Simulation summary

Cd$_{2}$MgSe$_{2}$Te (space group Cm, #8) by r²SCAN -> lowest zone-center optical phonon frequency (negative if imaginary) 41.01 cm⁻¹, directionally averaged lattice thermal conductivity κ$_{L}$ at room temperature 4.797 W/(m K), isotropic average of the lattice thermal conductivity tensor at room temperature in the absence of isotopic disorder 4.890 W/(m K)
CaSr2Sb2 (space group P-3m1) by PET-OMAD-S (machine-learned potential) -> lowest zone-center optical phonon frequency (negative if imaginary) 67.61 cm⁻¹
GaAgMg$_{2}$Se$_{4}$ (space group I$\bar{4}$2m, #121), +2.25% shear deformation between [100] and [001] by GGA-PBEsol -> lowest zone-center optical phonon frequency (negative if imaginary) 42.30 cm⁻¹, relative permittivity ε$_{r}$ (electronic contribution, averaged over directions) 6.537, n$_{avg}$ (long-wavelength limit, mean over directions) 2.557
SnCuMgLi (space group F$\bar{4}$3m, #216) by HSE -> lowest zone-center optical phonon frequency (negative if imaginary) 126.6 cm⁻¹
PtNb$_{3}$N (space group Pmmm, #47) by MACE-MPA-0 (machine-learned potential) -> lowest zone-center optical phonon frequency (negative if imaginary) 72.92 cm⁻¹
CdCaH$_{2}$O$_{2}$F$_{2}$ (space group Pm, #6) by GGA-PBEsol -> lowest zone-center optical phonon frequency (negative if imaginary) 79.94 cm⁻¹, relative permittivity ε$_{r}$ (electronic contribution, averaged over directions) 2.793, n$_{avg}$ (long-wavelength limit, mean over directions) 1.671
CaMgLaGa (space group F-43m) by PBEsol+D3 -> lowest zone-center optical phonon frequency (negative if imaginary) 113.8 cm⁻¹
ordered Sr$_{0.5}$Ca$_{1.5}$Ag$_{3}$Al (space group R3m, #160) by GGA-PBEsol -> lowest zone-center optical phonon frequency (negative if imaginary) 60.29 cm⁻¹
LiH (space group R3m), -1.5% biaxial strain in the (0001) plane by r²SCAN+D4 -> lowest zone-center optical phonon frequency (negative if imaginary) 220.7 cm⁻¹, relative permittivity ε$_{r}$ (electronic contribution, averaged over directions) 3.781, n$_{avg}$ (long-wavelength limit, mean over directions) 1.945, refractive index difference n$_{e}$ − n$_{o}$ 0.026; vs expt.: unstrained LiH (Fm-3m): electronic permittivity 3.61, refractive index 1.9847 (at 589.2 nm, 298 K, prism refraction)
AlZn$_{2}$V (space group P4/mmm, #123) by HSE -> lowest zone-center optical phonon frequency (negative if imaginary) 162.4 cm⁻¹
Al$_{2}$CuSc$_{3}$ (space group P4/mmm, #123) by HISS -> lowest zone-center optical phonon frequency (negative if imaginary) 100.4 cm⁻¹
ordered AgCl$_{0.75}$Br$_{0.25}$ (space group I$\bar{4}$2m, #121), uniaxially strained by +1.5% along [001] by GGA-PBEsol -> lowest zone-center optical phonon frequency (negative if imaginary) 15.40 cm⁻¹